Computed values

DFT-PBEsol predicts that Ni3Cu3Sn2 in Amm2 has a V/N of 13.1 Å³/atom.
DFT-PBEsol gives NbTaLi2O6 in Pmm2, no. 25 a V/N of 12.3 Å³/atom.
DFT-PBEsol gives HfVSiGe in Pmm2 a V/N of 15.7 Å³/atom.
DFT-PBE predicts that Mg2Mn2N in P4/mmm has a V/N of 14.2 Å³/atom.
MACE-MPA-0 (machine-learned potential) predicts that Ti2RuCu in P4/mmm has a V/N of 14.4 Å³/atom.
DFT-r2SCAN gives MgGeNAs in P3m1, no. 156 a V/N of 17.9 Å³/atom.
PBEsol+D3(BJ) gives GaIn2As3 in P6_3mc, no. 186 (under biaxial strain of -0.5% in the (0001) plane) a V/N of 25.4 Å³/atom.
DFT-r2SCAN predicts that HfSiO4 in P-6m2 (-1% biaxial strain in the (10-10) plane) has a V/N of 22.8 Å³/atom. When unstrained HfSiO4 (I41/amd) is measured, the volume is 10.73 Å³/atom (diffraction).
LDA+U gives AlGaCu2O4 in P-3m1, no. 164 (under biaxial strain of +3.6% in the (10-10) plane) a V/N of 10.7 Å³/atom.
MACE-MPA-0 (machine-learned potential) gives AlGa5As5P in P3m1, no. 156 a V/N of 23.2 Å³/atom.
DFT-PBE predicts that Ru2W in Fd-3m, no. 227 has a V/N of 14.9 Å³/atom.
SevenNet-l3i5 (machine-learned potential) gives Ga3AlO6 in Cm (-1.5% biaxial strain in the (001) plane) a V/N of 10.3 Å³/atom.
DFT-r2SCAN gives cubic CsPbBr3 in Pm-3m a V/N of 42.0 Å³/atom. Measurements on it find a volume of 40.45 Å³/atom (diffraction).
PET-MAD-S 1.6 (machine-learned potential) gives Si5Ge2CSn2 in Imm2, no. 44 a V/N of 20.9 Å³/atom.
revPBE gives SnSe in P6_3/mmc, no. 194 a V/N of 29.1 Å³/atom. In the lab, SnSe (Fm-3m) shows a volume of 27.27 Å³/atom (diffraction).
vdW-DF-cx gives SnGe in Imm2, no. 44 a V/N of 29.2 Å³/atom.
DFT-PBE gives TiZrHfSiO8 in I-4m2, no. 119 (under biaxial strain of +1.6% in the (001) plane) a V/N of 12.0 Å³/atom.
EAM (force field) predicts that Ru (under biaxial strain of +1.5% in the (10-10) plane) has a V/N of 14.1 Å³/atom. Experimentally, unstrained Ru (P63/mmc) has a volume of 13.55 Å³/atom (diffraction).
PET-OMat-S (machine-learned potential) gives α-FeBiO3 (under 5 GPa) a V/N of 12.4 Å³/atom. As measured, FeBiO3 (R3c) at ambient pressure has a volume of 12.48 Å³/atom (diffraction).
PBE+U predicts that AlCuEu in Amm2, no. 38 has a V/N of 20.9 Å³/atom.
PET-OMAD-S (machine-learned potential) predicts that AlIn2Y3N6 in P4mm, no. 99 has a V/N of 12.9 Å³/atom.
optB88-vdW predicts that hexagonal MoTe2 has a V/N of 26.5 Å³/atom. Measurements on it find a volume of 24.96 Å³/atom (diffraction).
MACE-MPA-0 (machine-learned potential) predicts that Ti2ZrPb3O9 in P4mm, no. 99 (uniaxially strained by +2.4% along [001]) has a V/N of 14.9 Å³/atom.
SevenNet-0 (machine-learned potential) predicts that BiSn2Cu7Ag2 in P3m1, no. 156 has a V/N of 16.3 Å³/atom.
PET-MAD-S 1.6 (machine-learned potential) gives Pt2SrAs2 in P4/nmm, no. 129 (uniaxially strained by +1.5% along [100]) a V/N of 20.2 Å³/atom.
DFT-PBE gives Al (under 1.5 GPa) a V/N of 16.1 Å³/atom. In the lab, Al (Fm-3m) at ambient pressure shows a volume of 16.41 Å³/atom (diffraction).
rigid-ion Morse (force field) predicts that Ruddlesden-Popper Sr2SnO4 in I4/mmm has a V/N of 15.0 Å³/atom.
PBE+D3(BJ) predicts that TiSn3Se8 in C2/m (+2% biaxial strain in the (100) plane) has a V/N of 24.7 Å³/atom.
DFT-PBEsol predicts that tetragonal Nb4N3 has a V/N of 11.6 Å³/atom.
PET-OMat-S+D3(BJ) (machine-learned potential) gives Ge3N4 in P31c a V/N of 12.5 Å³/atom.
DFT-PBE gives PdNiSi in F-43m a V/N of 14.6 Å³/atom.
MACE-MPA-0 (machine-learned potential) predicts that Ti2HfSrBa2O9 in Cmmm, no. 65 (under biaxial strain of +1% in the (001) plane) has a V/N of 13.6 Å³/atom.